DFT results

Sr2MgWO6 in I4/m, #87, (001) biaxial strain, ε = -1.2% by PBE0@PBE => calculated minimum vertical band gap 5.515 eV; vs experimental value: unstrained Sr2MgWO6 (I4/m): optical gap = 3.6 eV (at room temperature, from the onset of optical absorption)
HfO2 in P42/nmc, -3.6% biaxial strain in the (001) plane, other dimensions held by DFT-PBEsol => calculated minimum vertical band gap 4.522 eV; vs experimental value: unstrained HfO2 (monoclinic, P21/c): smallest direct gap = 5.61 eV (powder, 300 K, diffuse reflectance)
Cu2InGaO4 in P-3m1, #164, +1% [0001] uniaxial strain by WC => calculated minimum vertical band gap 0.879 eV
HgZnSeTe in R3m, +2.4% biaxial strain in the (0001) plane, other dimensions held by r2SCAN0+D4 => calculated minimum vertical band gap 1.169 eV
rhombohedral BaTiO3 in R3m, -3% uniaxial strain along [0001] by PBE0 => calculated minimum vertical band gap 4.474 eV; vs experimental value: unstrained BaTiO3 (P4mm): smallest direct gap = 3.05 eV (298 K, optical absorption)
Cd2SSe in P-4m2, #115, (001) biaxial strain, ε = +1.5% by HSE06@PBE => calculated minimum vertical band gap 1.590 eV
CdHgS2 in P3m1, #156, (0001) biaxial strain, ε = +1.5% by PBE0@PBE => calculated minimum vertical band gap 1.840 eV
Mo4SSe7 in Pm, #6, -2% [100] uniaxial strain by GFN1-xTB (tight binding) (remark: doubtful: it relaxed to a cell whose proportions differ from the given one's by over 8%) => calculated minimum vertical band gap 1.152 eV
Ba3PbNb2O9 in P63/mmc, +1% biaxial strain in the (0001) plane by HSE06@PBE => calculated minimum vertical band gap 4.126 eV
NaZnHCl2 in Pmmm, #47, external pressure of 20 GPa by HSE06@PBE => calculated minimum vertical band gap 4.954 eV
marcasite-type FeSe2 in Pnnm, +3% uniaxial strain along [001] by DFT-HSE06 (remark: doubtful) => calculated minimum vertical band gap 2.218 eV
berndtite (SnS2) in P-3m1, #164, -1% [11-20] uniaxial strain by GW (G0W0 from PBE) => calculated minimum vertical band gap 2.560 eV; vs experimental value: unstrained SnS2 (P-3m1): smallest direct gap = 2.88 eV (optical measurement)
Li4NaF5 in I4/mmm, #139, +3.38% shear, axes [001] and [100] by PW91 => calculated minimum vertical band gap 7.973 eV
In2AlN3 in Cmc2_1, #36, (001) biaxial strain, ε = +1% by DFT (LDA) => calculated minimum vertical band gap 0.503 eV
TiZrO4 in Pmn21 by DFT-PBEsol => calculated minimum vertical band gap 2.205 eV; vs experimental value: TiZrO4 (alloy, Pbcn): band gap = 3.65 eV (diffuse reflectance at room temperature)
NaLuS2 in R-3m, +3% uniaxial strain along [1-100] by HSE06@PBE => calculated minimum vertical band gap 4.363 eV
ScAgI4 in P2/m, #10 by DFT-HSE06 => calculated minimum vertical band gap 1.920 eV
BaSrF4 in R-3m, #166 by GW (G0W0 from PBE) => calculated minimum vertical band gap 9.884 eV
Li2BiVO6 in R3 by DFT-PBE => calculated minimum vertical band gap 1.429 eV
ZnPb3O4 in P4mm, #99 by PBE0@PBE => calculated minimum vertical band gap 3.462 eV
Na2LiScF6 in Fm-3m, #225 by DFT-PBEsol => calculated minimum vertical band gap 6.144 eV
NaNbO3 in R3m, #160 by GW (G0W0 from PBE) => calculated minimum vertical band gap 4.919 eV; vs experimental value: NaNbO3 (Pbcm): smallest direct gap = 4.45 eV (295 K, spectroscopic ellipsometry)
SrLaGaO4 in I4mm, #107, (110) biaxial strain, ε = +1.5% by WC => calculated minimum vertical band gap 3.422 eV
HfSiO4 in Cmmm by vdW-DF-cx => calculated minimum vertical band gap 1.745 eV
In3GaAl2N6 in P3m1 by DFT-PBE => calculated minimum vertical band gap 0.297 eV
Pb2Sn4SSe5 in Cm, #8, uniaxial [001] strain of -1.5%, laterally clamped by PW91 => calculated minimum vertical band gap 0.275 eV
Na2HgI4 in I-4, #82 by DFT-PBE => calculated minimum vertical band gap 2.272 eV
InGaSSe in R3m, #160, -1.5% [11-20] uniaxial strain by HSE06@PBE => calculated minimum vertical band gap 1.697 eV
Sc2TaVO8 in I-4, #82, (001) biaxial strain, ε = -3% by B3LYP => calculated minimum vertical band gap 4.465 eV
CdZn5O6 in P3m1, #156 by HSE06@PBE => calculated minimum vertical band gap 1.780 eV
B4SbAs2P in P-42m, #111 by DFT (LDA) => calculated minimum vertical band gap 1.069 eV
cubic LaScO3 by PW91 => calculated minimum vertical band gap 2.841 eV; vs experimental value: LaScO3 (Pnma): band gap = 6.0 eV (onset of optical conductivity)